Computed values

Task: estimate the DFT-r2SCAN result for Zn2Ga (P-3m1) (remark: doubtful: the k-mesh, or the interpolation on it, may be too coarse).
Answer: mean density of states in a window of roughly ±0.2 eV centred on E_F 0.240 states/eV per atom

Task: estimate the DFT-PBEsol result for Sr3AuN (Pm-3m).
Answer: lowest zone-center optical phonon frequency (negative if imaginary) 39.34 cm^-1

Task: estimate the DFT-PBEsol result for RbNaCdS2 (I-4m2).
Answer: E_f -0.94 eV/atom

Q: What does DFT-PBEsol give for LiHfIrGe (F-43m)?
A: The elastic constant C44 is 110.4 GPa, the Poisson's ratio ν_H in the Hill approximation is 0.302, the v_L (polycrystal) is 4.635 km s⁻¹, the v_t (polycrystal) is 2.468 km s⁻¹ and the Θ_D (elastic) is 333.8 K.

Q: What does DFT-PBEsol give for Sc2PbSnO6 (R3) (biaxially strained by +1% in the (0001) plane) (remark: without LO-TO splitting)?
A: The highest-frequency Γ mode without LO–TO splitting is 640 cm^-1.

Q: What does HISS give for BaRhAsO6 (P312) (keeping the BaRhSbO6 lattice)?
A: The magnetization M is 0.22 μ_B/atom.

Q: What does HSE06+D3 give for platinum(IV) oxide (PtO2) (R-3m)?
A: The theoretical band-gap energy is 3.10 eV.
Measurements on PtO2 (P-3m1) find a band gap of 1.8 eV (nanostructure, quoted from Jin et al.).

Task: estimate the DFT-HSE06 result for Zn3Mg2STe4 (R3m) (keeping the Cd3Mg2STe4 lattice).
Answer: average nearest-neighbor distance 2.700 Å and average distance from the Zn site to its 4 nearest neighbors 2.743 Å

Task: estimate the DFT-PBEsol result for Ba2Cu2Cd2S5 (C2/m) (+2% axial strain in the [001] direction).
Answer: theoretical band-gap energy 1.17 eV
Experimentally, unstrained Ba2Cu2Cd2S5 (C2/m) has a band gap of 2.21 eV (UV-vis diffuse reflectance).

Task: estimate the DFT-HSE06 result for LiScSTe (Cc).
Answer: theoretical band-gap energy 2.50 eV

Task: estimate the MACE-MPA-0+D3(BJ) (machine-learned potential) result for Ba3HfZrSnO9 (P3m1).
Answer: cell volume per atom 14.7 Å³ per atom

Q: What does r²SCAN+D4+SOC give for BaAl2Se2Te2 (Cccm) (+1% uniaxial strain along [100])?
A: The cell volume per atom is 32.6 Å³ per atom.

Task: estimate the DFT-PBEsol result for Fe4Pd3Pt (C222).
Answer: magnetization M 1.63 μ_B/atom

Task: estimate the DFT-PBEsol result for TaTi2C3 (P-6m2).
Answer: cell volume per atom 10.8 Å³ per atom

Task: estimate the r²SCAN+rVV10 result for Zr3GeO8 (I-42m) (shear strain of +1.5% between the [001] and [110] directions).
Answer: theoretical minimum direct band gap 4.756 eV

Q: What does DFT-PBEsol give for Li2CdSnTe2Se2 (Fmm2)?
A: The v_t (polycrystal) is 1.535 km s⁻¹ and the Θ_D (elastic) is 167.8 K.